Simulation summary

W2SSe3 in C2/m, sheet, 1 layer by LDA → calculated minimum vertical band gap 1.659 eV
titanium monosilicide in Cmmm by PBE (remark: doubtful: it includes the strain energy of another functional's geometry) → enthalpy of formation -0.52 eV per atom; vs experiment: TiSi (Pnma): formation enthalpy -0.741 eV/atom (mass spectrometry)
ZrSnS₄ in Imma, (1 1 0) surface, film 10.2 angstroms in thickness by PBE → calculated VBM–CBM gap 0.94 eV
HfTiGe₂ in Amm2, (0 1 0) surface, film 3.8 angstroms in thickness by LDA → density of states N(E) averaged over approximately E_F ± 0.2 eV 1.303 states/eV per atom
GaAlAs₂ in C222 by PBEsol+D3(BJ) → calculated largest spacing between adjacent energy levels near the Fermi level 0.844 eV, calculated E_gap (HOMO-LUMO) 0.844 eV
GeSiC₂ in P3m1, N substituting for C (next to 3 Si), 1 out of 18 by PBE+D3(BJ) → calculated largest spacing between adjacent energy levels near the Fermi level 1.169 eV, calculated E_gap (HOMO-LUMO) 0.000 eV
alpha-tin, (1 1 0) surface, H-capped slab of thickness 4.7 Å by LDA → ionization potential 5.11 eV
RuCoAl₂ in P4/mmm, (1 1 0) surface, film 6.2 angstroms in thickness by LDA (VWN) → density of states N(E) averaged over approximately E_F ± 0.2 eV 1.134 states/eV per atom
SrLaFe₂O₆ in R32, neutral antisite La on the Fe sublattice, 40 atoms per supercell, pure elements as reference by PBEsol (remark: doubtful) → formation energy E_f -0.25 eV
theta-alumina, (1 0 0) surface, film 11.5 angstroms in thickness by PBEsol → mean nearest-neighbour distance 1.798 angstrom, film thickness t from the outermost nuclear positions 9.658 angstrom, shortest interatomic distance 1.762 angstrom
γ-Cu₅Zn₈, neutral Zn vacancy (11-fold site), 26-atom host supercell by PBE → average outward breathing displacement of the defect's nearest neighbours -0.105 angstrom, maximum host-atom displacement 0.520 angstrom
MoVS₄ in P-6m2, neutral S vacancy (next to 3 Mo), 24 atoms per supercell, pure elements as reference by PBE+D3(BJ) → formation energy E_f 3.31 eV
LiAuO in I4/mmm, (1 0 0) surface, film 4.6 angstroms in thickness by PBE → surface energy σ 1.48 J m-2
LiHg3 in P63/mmc, (0001) surface, 7.1 Å film by LDA → mean nearest-neighbour distance 3.000 angstrom, film thickness t from the outermost nuclear positions 4.980 angstrom, shortest interatomic distance 2.933 angstrom
tantalum digermanide, (0001) thin film, t ≈ 9 Å, outermost Ge atoms replaced with As by r2SCAN → density of states N(E) averaged over approximately E_F ± 0.2 eV 0.382 states/eV per atom
SnPtS₄ in C2/m, 2D sheet, N = 2 layers by PBE+D3(BJ) → effective mass of electrons 0.57 mₑ